PET-OMat-S (machine-learned potential) run on Li3Ni (P4/mmm) (remark: without LO-TO splitting) finished: ω_max(Γ) = 377 1/cm
CHGNet 0.3.0 (machine-learned potential) run on TaW5 (Cmmm), at 3 GPa (remark: without LO-TO splitting) finished: ω_max(Γ) = 129 1/cm
MACE-MPA-0+D3(BJ) (machine-learned potential) run on SnNa2GeBr6 (R3) (remark: without LO-TO splitting) finished: ω_max(Γ) = 166 1/cm
DFT (PBEsol) run on RuPtW2 (Amm2) (remark: without LO-TO splitting) finished: ω_max(Γ) = 228 1/cm
PET-OMAD-S (machine-learned potential) run on Zn4BeS5 (R3m) (remark: without LO-TO splitting) finished: ω_max(Γ) = 598 1/cm
MACE-MPA-0 (machine-learned potential) run on TaPt5 (C2/m), +1.5% biaxial strain in the (001) plane (remark: without LO-TO splitting) finished: ω_max(Γ) = 160 1/cm
PET-MAD-S 1.6+D3(BJ) (machine-learned potential) run on CaAlSbO (P63mc) (remark: without LO-TO splitting) finished: ω_max(Γ) = 775 1/cm
SevenNet-0 (machine-learned potential) run on TaScSr2O6 (P4/mmm) (remark: without LO-TO splitting) finished: ω_max(Γ) = 815 1/cm
PET-MAD-S 1.6 (machine-learned potential) run on TaN (P-62m) (remark: without LO-TO splitting) finished: ω_max(Γ) = 718 1/cm
MACE-MPA-0 (machine-learned potential) run on Ga5Sb3N6As2 (P3m1), on the lattice of Ga5Al3N6As2 (remark: without LO-TO splitting) finished: ω_max(Γ) = 763 1/cm
DFT (PBEsol) run on ZnAg3Sc2Mg2 (P-4m2) (remark: without LO-TO splitting) finished: ω_max(Γ) = 251 1/cm
r2SCAN meta-GGA run on Mn2B2Si (Cmmm), -2.4% biaxial strain in the (001) plane, other dimensions held (remark: without LO-TO splitting) finished: ω_max(Γ) = 1041 1/cm
rVV10 run on Pb2ZrS5Se (P3m1), on the lattice of ZrSn2S5Se (remark: without LO-TO splitting) finished: ω_max(Γ) = 306 1/cm
DFT (PBEsol) run on CdAg2SiSeTe3 (Cm), -3.6% biaxial strain in the (100) plane, other dimensions held (remark: without LO-TO splitting) finished: ω_max(Γ) = 405 1/cm
PET-MAD-S 1.6+D3(BJ) (machine-learned potential) run on ZrAg2Cl6 (R-3) (remark: without LO-TO splitting) finished: ω_max(Γ) = 321 1/cm
SevenNet-l3i5 (machine-learned potential) run on Ag2POF5 (Imm2) (remark: without LO-TO splitting) finished: ω_max(Γ) = 916 1/cm
PET-OMat-S (machine-learned potential) run on PbHgCs2S4 (C2) (remark: without LO-TO splitting) finished: ω_max(Γ) = 308 1/cm
HSE06 hybrid DFT run on CrNbN (P4/nmm), +1% uniaxial strain along [001] (remark: without LO-TO splitting) finished: ω_max(Γ) = 597 1/cm
GFN1-xTB (tight binding) run on rocksalt InN (Fm-3m), -2.4% biaxial strain in the (110) plane, other dimensions held (remark: without LO-TO splitting) finished: ω_max(Γ) = 302 1/cm [measured: InN (F-43m): highest zone-centre phonon = 457 cm⁻¹ (film, Raman scattering)]
HISS run on VPt3 (Pm-3m), +3% uniaxial strain along [001] (remark: without LO-TO splitting) finished: ω_max(Γ) = 211 1/cm
r2SCAN meta-GGA run on Zn3MgNa2Rb2As4 (Fmm2) (remark: without LO-TO splitting) finished: ω_max(Γ) = 304 1/cm
PET-OMAD-S (machine-learned potential) run on Ru3Ti2Ta (P4/mmm) (remark: without LO-TO splitting) finished: ω_max(Γ) = 331 1/cm
DFT (PBEsol) run on NbHf2LuO8 (I-4) (remark: without LO-TO splitting) finished: ω_max(Γ) = 773 1/cm
PET-OMAD-S (machine-learned potential) run on Au2IrMg3 (P4/mmm) (remark: without LO-TO splitting) finished: ω_max(Γ) = 316 1/cm
DFT (PBEsol) run on BaGa4Ge3 (P4/mmm) (remark: without LO-TO splitting) finished: ω_max(Γ) = 219 1/cm
r2SCAN meta-GGA run on tetragonal BiOBr (P4/nmm) (remark: without LO-TO splitting) finished: ω_max(Γ) = 476 1/cm
PET-MAD-S 1.6 (machine-learned potential) run on SrMg2Br6 (P-62m) (remark: without LO-TO splitting) finished: ω_max(Γ) = 237 1/cm
MACE-MPA-0 (machine-learned potential) run on InNi3Si2 (P6/mmm) (remark: without LO-TO splitting) finished: ω_max(Γ) = 351 1/cm
vdW-DF3-opt1 run on GaCa3N (Pm-3m) (remark: without LO-TO splitting) finished: ω_max(Γ) = 311 1/cm
r2SCAN meta-GGA run on Ba2SiF8 (C2/m) (remark: without LO-TO splitting) finished: ω_max(Γ) = 790 1/cm
vdW-DF2 run on WSi2C3 (Imm2) (remark: without LO-TO splitting) finished: ω_max(Γ) = 713 1/cm
r2SCAN+D3(BJ) run on Mo2HfWS8 (P-6m2) (remark: without LO-TO splitting) finished: ω_max(Γ) = 458 1/cm